MgMoSe4 (No. 13) | r2SCAN | V/N: 23.6 A^3/atom
K2PtAs2 (Cmcm), on the lattice of K2PtP2 | r2SCAN | lowest q = 0 optical phonon frequency ν_opt (minus sign if imaginary): 25.09 cm^-1
Sc3Bi2Se (No. 71) | HSEsol | incompressibility: 76 GPa
RhPt (No. 221) | PBEsol | calculated band gap: 0.00 eV
La3In2 (No. 71), (010) in-plane biaxial strain of -2.4% | r²SCAN+SOC | electronic DOS in a window of about ±0.2 eV centered on the Fermi energy: 0.736 states/eV per atom | elastic strain energy: 8.244 meV per atom | half-trace of the in-plane stress tensor (compression negative): -1.784 GPa
3R-GaSe, +1.6% axial strain in the [11-20] direction | BEEF-vdW | V/N: 27.5 A^3/atom; vs measured: unstrained GaSe (P63/mmc): volume = 24.13 Å³/atom (diffraction)
Na2Li2BaP2 (No. 166) | PBEsol | c13: 17.32 GPa | c33: 61.28 GPa | c44: 24.88 GPa | νH: 0.199 | polycrystalline longitudinal elastic wave velocity vl: 5.080 km s⁻¹ | shear sound speed (polycrystalline): 3.114 km s⁻¹
MgYNS (No. 123) | r2SCAN (remark: without LO-TO splitting) | highest optical phonon frequency at Γ: 376 cm^-1
Ga4PAs3 (Pmm2) | r2SCAN | a: 3.969 Å | length of lattice vector b: 7.938 Å | lattice parameter c: 5.609 Å | crystallographic density Dx: 5.024 g/cm^3 | mean nearest-neighbour (NN) spacing: 2.409 Å
YHSSe (No. 11) | LDA | V/N: 19.0 A^3/atom
Y3PdAg2 (No. 123) | TM | V/N: 22.6 A^3/atom
Ga3Al2P5 (I-4m2) | DSH | calculated band gap: 2.39 eV
ordered Sr0.75Ba0.25S (No. 65) | SCAN+rVV10 (remark: doubtful) | electron effective mass m*: 0.42 mₑ
WPd3In2 (No. 123) | PBEsol | electronic DOS in a window of about ±0.2 eV centered on the Fermi energy: 0.542 states/eV per atom | VRH shear modulus G: 53.59 GPa | Young's modulus E in the Hill approximation: 145.8 GPa | c11: 242.0 GPa | c12: 126.0 GPa | c13: 154.9 GPa
HfCo2Ag (No. 123) | PET-OMat-S (machine-learned potential) | V/N: 14.4 A^3/atom
A15 Mo3Al (No. 223) | PBEsol | V/N: 14.9 A^3/atom